First-principles data

MgHgS2 (Pna21) by r2SCAN => B/G ratio 3.37, longitudinal sound velocity 4.07 km/s, S-wave velocity V<sub>S</sub> 1.88 km/s, average speed of sound 2.12 km/s, Θ<sub>D</sub> 218 K, amorphous limit of the lattice thermal conductivity 0.52 W m⁻¹ K⁻¹
CsRb2PaO4 (C2/m) by r2SCAN => B/G ratio 1.61, longitudinal sound velocity 3.38 km/s, S-wave velocity V<sub>S</sub> 1.97 km/s, average speed of sound 2.19 km/s, Θ<sub>D</sub> 235 K, amorphous limit of the lattice thermal conductivity 0.53 W m⁻¹ K⁻¹
LiNbO3-type FeScO3 (R3c) by r²SCAN+U => B/G ratio 2.28, longitudinal sound velocity 8.25 km/s, S-wave velocity V<sub>S</sub> 4.34 km/s, average speed of sound 4.85 km/s, Θ<sub>D</sub> 652 K, amorphous limit of the lattice thermal conductivity 1.9 W m⁻¹ K⁻¹
CuAlCr4Te8 (F-43m) by r²SCAN+rVV10 => B/G ratio 2.11, longitudinal sound velocity 4.08 km/s, S-wave velocity V<sub>S</sub> 2.20 km/s, average speed of sound 2.45 km/s, Θ<sub>D</sub> 247 K, amorphous limit of the lattice thermal conductivity 0.54 W m⁻¹ K⁻¹
C<sub>12</sub>H<sub>13</sub>N<sub>3</sub>O<sub>4</sub> (Cc) by r²SCAN+rVV10 => B/G ratio 3.01, longitudinal sound velocity 3.90 km/s, S-wave velocity V<sub>S</sub> 1.87 km/s, average speed of sound 2.11 km/s, Θ<sub>D</sub> 299 K, amorphous limit of the lattice thermal conductivity 0.97 W m⁻¹ K⁻¹
LaFeGe<sub>3</sub> (I4mm) by r2SCAN (remark: metallic, and in good metals electrons carry most of the heat) => B/G ratio 1.64, longitudinal sound velocity 4.64 km/s, S-wave velocity V<sub>S</sub> 2.69 km/s, average speed of sound 2.99 km/s, Θ<sub>D</sub> 332 K, amorphous limit of the lattice thermal conductivity 0.78 W m⁻¹ K⁻¹ [measured: Debye temperature 298 K (polycrystal, calorimetric, adiabatic heat-pulse calorimetry)]
thulium copper silicide (TmCu2Si2) (I4/mmm) by r2SCAN (remark: metallic, and in good metals electrons carry most of the heat) => B/G ratio 1.61, longitudinal sound velocity 5.54 km/s, S-wave velocity V<sub>S</sub> 3.23 km/s, average speed of sound 3.58 km/s, Θ<sub>D</sub> 430 K, amorphous limit of the lattice thermal conductivity 1.1 W m⁻¹ K⁻¹
MnSbSe<sub>2</sub>I (C2/m) by r²SCAN+rVV10 => B/G ratio 1.58, longitudinal sound velocity 3.40 km/s, S-wave velocity V<sub>S</sub> 2.00 km/s, average speed of sound 2.21 km/s, Θ<sub>D</sub> 220 K, amorphous limit of the lattice thermal conductivity 0.46 W m⁻¹ K⁻¹
dehydrated dioptase (CuSiO<sub>3</sub>) by r2SCAN => B/G ratio 2.55, longitudinal sound velocity 6.74 km/s, S-wave velocity V<sub>S</sub> 3.42 km/s, average speed of sound 3.83 km/s, Θ<sub>D</sub> 457 K, amorphous limit of the lattice thermal conductivity 1.2 W m⁻¹ K⁻¹
BaMg2PtIn (I4mm) by r2SCAN (remark: metallic, and in good metals electrons carry most of the heat) => B/G ratio 3.12, longitudinal sound velocity 3.27 km/s, S-wave velocity V<sub>S</sub> 1.55 km/s, average speed of sound 1.74 km/s, Θ<sub>D</sub> 175 K, amorphous limit of the lattice thermal conductivity 0.40 W m⁻¹ K⁻¹
TmOI (P4/nmm) by r²SCAN+rVV10 => B/G ratio 1.47, longitudinal sound velocity 3.17 km/s, S-wave velocity V<sub>S</sub> 1.89 km/s, average speed of sound 2.09 km/s, Θ<sub>D</sub> 220 K, amorphous limit of the lattice thermal conductivity 0.48 W m⁻¹ K⁻¹
K<sub>2</sub>SnCl<sub>6</sub> (P2<sub>1</sub>/c) by r²SCAN+rVV10 => B/G ratio 2.51, longitudinal sound velocity 3.01 km/s, S-wave velocity V<sub>S</sub> 1.54 km/s, average speed of sound 1.72 km/s, Θ<sub>D</sub> 171 K, amorphous limit of the lattice thermal conductivity 0.38 W m⁻¹ K⁻¹
Ti4CuZn3 (P4/mmm) by r2SCAN (remark: metallic, and in good metals electrons carry most of the heat) => B/G ratio 1.87, longitudinal sound velocity 5.75 km/s, S-wave velocity V<sub>S</sub> 3.22 km/s, average speed of sound 3.58 km/s, Θ<sub>D</sub> 431 K, amorphous limit of the lattice thermal conductivity 1.1 W m⁻¹ K⁻¹
YMnAl<sub>3</sub> (Pnma) by r2SCAN (remark: metallic, and in good metals electrons carry most of the heat) => B/G ratio 1.43, longitudinal sound velocity 6.13 km/s, S-wave velocity V<sub>S</sub> 3.69 km/s, average speed of sound 4.08 km/s, Θ<sub>D</sub> 457 K, amorphous limit of the lattice thermal conductivity 1.1 W m⁻¹ K⁻¹
La<sub>4</sub>Y<sub>5</sub>Sc<sub>2</sub> (C2/m) by r2SCAN (remark: metallic, and in good metals electrons carry most of the heat) => B/G ratio 2.30, longitudinal sound velocity 3.29 km/s, S-wave velocity V<sub>S</sub> 1.73 km/s, average speed of sound 1.93 km/s, Θ<sub>D</sub> 178 K, amorphous limit of the lattice thermal conductivity 0.36 W m⁻¹ K⁻¹
VCoPdPt (I-4m2) by r2SCAN (remark: metallic, and in good metals electrons carry most of the heat) => B/G ratio 2.00, longitudinal sound velocity 5.09 km/s, S-wave velocity V<sub>S</sub> 2.79 km/s, average speed of sound 3.11 km/s, Θ<sub>D</sub> 387 K, amorphous limit of the lattice thermal conductivity 1.0 W m⁻¹ K⁻¹
ZnCo<sub>2</sub>SbO<sub>6</sub> (P1) by r²SCAN+U => B/G ratio 3.01, longitudinal sound velocity 6.24 km/s, S-wave velocity V<sub>S</sub> 2.99 km/s, average speed of sound 3.37 km/s, Θ<sub>D</sub> 456 K, amorphous limit of the lattice thermal conductivity 1.4 W m⁻¹ K⁻¹
Mg2(AsO4)F (Cc) by r2SCAN => B/G ratio 1.99, longitudinal sound velocity 7.05 km/s, S-wave velocity V<sub>S</sub> 3.87 km/s, average speed of sound 4.31 km/s, Θ<sub>D</sub> 566 K, amorphous limit of the lattice thermal conductivity 1.6 W m⁻¹ K⁻¹
Ba4GeN4 (P-1) by r2SCAN => B/G ratio 2.80, longitudinal sound velocity 3.73 km/s, S-wave velocity V<sub>S</sub> 1.83 km/s, average speed of sound 2.06 km/s, Θ<sub>D</sub> 223 K, amorphous limit of the lattice thermal conductivity 0.54 W m⁻¹ K⁻¹
Rh<sub>2</sub>SiSb (P2<sub>1</sub>/m) by r2SCAN (remark: metallic, and in good metals electrons carry most of the heat) => B/G ratio 2.16, longitudinal sound velocity 5.51 km/s, S-wave velocity V<sub>S</sub> 2.94 km/s, average speed of sound 3.29 km/s, Θ<sub>D</sub> 386 K, amorphous limit of the lattice thermal conductivity 0.98 W m⁻¹ K⁻¹
Ti<sub>3</sub>Rh<sub>2</sub>Pt (Cmmm) by r2SCAN (remark: metallic, and in good metals electrons carry most of the heat) => B/G ratio 2.86, longitudinal sound velocity 5.47 km/s, S-wave velocity V<sub>S</sub> 2.67 km/s, average speed of sound 3.00 km/s, Θ<sub>D</sub> 363 K, amorphous limit of the lattice thermal conductivity 0.99 W m⁻¹ K⁻¹
MgCd3Te4 (I-42m) by r²SCAN+rVV10 => B/G ratio 3.10, longitudinal sound velocity 3.35 km/s, S-wave velocity V<sub>S</sub> 1.59 km/s, average speed of sound 1.79 km/s, Θ<sub>D</sub> 164 K, amorphous limit of the lattice thermal conductivity 0.34 W m⁻¹ K⁻¹
Mn<sub>2</sub>CoSi (I4/mmm) by r2SCAN (remark: metallic, and in good metals electrons carry most of the heat) => B/G ratio 1.60, longitudinal sound velocity 6.48 km/s, S-wave velocity V<sub>S</sub> 3.78 km/s, average speed of sound 4.19 km/s, Θ<sub>D</sub> 555 K, amorphous limit of the lattice thermal conductivity 1.5 W m⁻¹ K⁻¹
Ba<sub>2</sub>Au<sub>4</sub>Zn<sub>3</sub>Al (P-4m2) by r2SCAN (remark: metallic, and in good metals electrons carry most of the heat) => B/G ratio 4.54, longitudinal sound velocity 3.02 km/s, S-wave velocity V<sub>S</sub> 1.24 km/s, average speed of sound 1.41 km/s, Θ<sub>D</sub> 148 K, amorphous limit of the lattice thermal conductivity 0.38 W m⁻¹ K⁻¹
Co2RuZnN (P4/mmm) by r2SCAN (remark: metallic, and in good metals electrons carry most of the heat) => B/G ratio 2.03, longitudinal sound velocity 6.45 km/s, S-wave velocity V<sub>S</sub> 3.52 km/s, average speed of sound 3.92 km/s, Θ<sub>D</sub> 523 K, amorphous limit of the lattice thermal conductivity 1.5 W m⁻¹ K⁻¹
Sr<sub>2</sub>Ir<sub>4</sub>GaGe<sub>3</sub> (P-4m2) by r2SCAN (remark: metallic, and in good metals electrons carry most of the heat) => B/G ratio 2.60, longitudinal sound velocity 4.35 km/s, S-wave velocity V<sub>S</sub> 2.19 km/s, average speed of sound 2.46 km/s, Θ<sub>D</sub> 275 K, amorphous limit of the lattice thermal conductivity 0.69 W m⁻¹ K⁻¹
NdAuSn (P6<sub>3</sub>/mmc) by r2SCAN (remark: metallic, and in good metals electrons carry most of the heat) => B/G ratio 2.29, longitudinal sound velocity 3.55 km/s, S-wave velocity V<sub>S</sub> 1.87 km/s, average speed of sound 2.09 km/s, Θ<sub>D</sub> 211 K, amorphous limit of the lattice thermal conductivity 0.47 W m⁻¹ K⁻¹
Ba<sub>3</sub>Pd<sub>3</sub>Zn (C2/m) by r2SCAN (remark: metallic, and in good metals electrons carry most of the heat) => B/G ratio 2.31, longitudinal sound velocity 2.86 km/s, S-wave velocity V<sub>S</sub> 1.50 km/s, average speed of sound 1.68 km/s, Θ<sub>D</sub> 164 K, amorphous limit of the lattice thermal conductivity 0.35 W m⁻¹ K⁻¹
Ge5Si11 (P1) by r2SCAN => B/G ratio 1.36, longitudinal sound velocity 7.26 km/s, S-wave velocity V<sub>S</sub> 4.42 km/s, average speed of sound 4.89 km/s, Θ<sub>D</sub> 528 K, amorphous limit of the lattice thermal conductivity 1.2 W m⁻¹ K⁻¹
Ba<sub>2</sub>MgBiAs (Cmc2<sub>1</sub>) by r²SCAN+rVV10 => B/G ratio 1.71, longitudinal sound velocity 3.39 km/s, S-wave velocity V<sub>S</sub> 1.94 km/s, average speed of sound 2.16 km/s, Θ<sub>D</sub> 195 K, amorphous limit of the lattice thermal conductivity 0.37 W m⁻¹ K⁻¹
Y<sub>6</sub>Al<sub>2</sub>CO (Fm-3m) by r2SCAN (remark: metallic, and in good metals electrons carry most of the heat) => B/G ratio 1.31, longitudinal sound velocity 6.13 km/s, S-wave velocity V<sub>S</sub> 3.77 km/s, average speed of sound 4.16 km/s, Θ<sub>D</sub> 441 K, amorphous limit of the lattice thermal conductivity 0.97 W m⁻¹ K⁻¹
C<sub>6</sub>H<sub>8</sub>O<sub>6</sub> (P2<sub>1</sub>) by r²SCAN+rVV10 => B/G ratio 1.98, longitudinal sound velocity 4.47 km/s, S-wave velocity V<sub>S</sub> 2.46 km/s, average speed of sound 2.74 km/s, Θ<sub>D</sub> 411 K, amorphous limit of the lattice thermal conductivity 1.3 W m⁻¹ K⁻¹